hexagonal YNi2Sb [P63/mmc] | MS0 | V/N 17.3 Å^3/atom
Pb2GeO4 [I4/mmm] | MACE-MPA-0 (machine-learned potential) | V/N 14.3 Å^3/atom
FrK2Hg3Sb2 [R-3m] | DFT (PBEsol) | V/N 33.0 Å^3/atom
PbSb2O6 [P-31m], at 5 GPa | PET-OMAD-S (machine-learned potential) | V/N 14.0 Å^3/atom [experiment: PbSb2O6 (P-31m) at ambient pressure: volume 14.54 Å³/atom (diffraction)]
tetragonal ScIrFeB2 [I-4m2] | r²SCAN+rVV10 | V/N 11.4 Å^3/atom
trigonal Hf2SeS [P-3m1] | MACE-MPA-0 (machine-learned potential) | V/N 18.2 Å^3/atom
VTa2SiC4 [R3m] | DFT (PBEsol) | V/N 9.9 Å^3/atom
hexagonal ZnCN2 [P63/mmc] | DFT (r2SCAN) | V/N 10.6 Å^3/atom [experiment: ZnCN2 (I-42d): volume 13.16 Å³/atom (293 K, diffraction)]
monoclinic Hf4Mo3 [C2/m] | DFT (PBEsol) | V/N 18.3 Å^3/atom
rhombohedral Ti3VCrN5 [R3m], +2% biaxial strain in the (0001) plane | PET-OMat-S (machine-learned potential) | V/N 9.5 Å^3/atom
orthorhombic MgGeO3 [Pbca] | r²SCAN+D3(BJ)-ATM | V/N 11.2 Å^3/atom [experiment: MgGeO3 (C2/c): volume 10.88 Å³/atom (293 K, diffraction)]
B2 PdAl, -1% uniaxial strain along [111] | DFT (r2SCAN) | V/N 14.1 Å^3/atom
tetragonal KLaSn2O6 [P4/mmm], -2.4% uniaxial strain along [100] | DFT (PBEsol) | V/N 13.2 Å^3/atom
tetragonal V4Al3 [I4/mmm] | PET-OMAD-S (machine-learned potential) | V/N 14.1 Å^3/atom
monoclinic C4H9Cl2F3O3PTeSb [P21/c] | r²SCAN+D3(BJ)-ATM | V/N 13.1 Å^3/atom
TiRuRhAl [F-43m], -2.4% biaxial strain in the (110) plane | MS0 | V/N 13.3 Å^3/atom
AlB2-type U2Ti | OFR2 | V/N 17.8 Å^3/atom
LaCoGe6 [P4/mmm] | hybrid DFT (HSE06) | V/N 19.3 Å^3/atom
monoclinic Pt4CoCu5 [C2/m] | DFT (PBEsol) | V/N 12.9 Å^3/atom
Ta4RhAl [I422] | HSE12s | V/N 16.9 Å^3/atom
Ga2Sc4N3P3 [P3m1] | DFT (r2SCAN) | V/N 18.0 Å^3/atom
In2SnS [Pmn21] | DFT (PBEsol) | V/N 30.3 Å^3/atom
trigonal WHfSi3C5 [P3m1] | DFT (PBEsol) | V/N 11.8 Å^3/atom
RbScGaF7 [Amm2], +1.2% uniaxial strain along [001] | MACE-MPA-0 (machine-learned potential) | V/N 14.2 Å^3/atom